formula; space group; system; theory; calculated minimum vertical band gap [eV]; measured
MoSeTe; Pm; -; DFT (r2SCAN); 0.911; -
GeSi; P3m1, #156; [1-100] axis strained uniaxially by +1%; HSE06@PBE; 1.037; -
InAlO3; R3; -1.5% biaxial strain in the (0001) plane; HSE06@PBE; 4.449; -
CdSSeZn; R3m, #160; -; DFT (PBEsol); 1.065; Cd0.5Zn0.5S0.5Se0.5 (wurtzite, P63mc): band gap = 2.45 eV (film, 300 K, optical transmission)
SSe2Zn3; I-4m2, #119; -; PBE0@PBE; 3.385; -
TlSe-type thallium indium ditelluride; -; -; optB88-vdW; 0.694; -
BaHf2O6Sr; Fm-3m, #225; biaxial ε∥ = -3%, (001) plane; HSE06@PBE; 5.401; -
Sr2AlTaO6; P4/mmm; +1% uniaxial strain along [100], other dimensions held; HSE06@PBE; 3.565; -
Cu2S4TiZn; I-42m, #121; -; HSEsol; 1.894; -
Br2CaCl2Mg; Cm, #8; -; HSE06@PBE; 5.782; -
GaS (gallium(II) sulfide); P6_3mc, #186; [1-100]–[11-20] shear strain: +1.12%; DFT (LDA); 1.310; unstrained GaS (P63/mmc): smallest direct gap = 2.92 eV (modulated reflectance at room temperature)
N2Sr2Zn; I4/mmm, #139; biaxial ε∥ = +2%, (100) plane; DFT (PBEsol); 0.608; -